Task: estimate the HSE06 result for β-Li₃TaO₄.
Answer: calculated band gap 6.22 eV
As measured, it has a smallest direct gap of 4.85 eV (diffuse reflectance).

Task: estimate the r2SCAN result for AcCuAlSi₂ (space group I4mm).
Answer: calculated band gap 0.00 eV

Task: estimate the r2SCAN result for Hg(HF)(AsF6)2 (space group P21/c).
Answer: calculated band gap 4.14 eV

Q: What does r2SCAN+U give for RbFeO₂ (space group Fd3̄m)?
A: The calculated band gap is 3.22 eV.

Q: What does HSE06 give for NaGaSiTe₄ (space group I4̄)?
A: The calculated band gap is 0.94 eV.

Q: What does r2SCAN give for Y₂Th₂Ni₈H (space group P4̄m2) (treated as non-magnetic)?
A: The calculated band gap is 0.00 eV.

Q: What does r2SCAN give for K₂Pb₂O₃ (space group I2₁3)?
A: The calculated band gap is 1.99 eV.

Q: What does r2SCAN+rVV10 give for Cd4P2Cl3 (space group Pa-3)?
A: The calculated band gap is 1.80 eV.
Experimentally, Cd4P2Cl3 (phase not stated) has an optical gap of 2.21 eV (UV-visible absorption).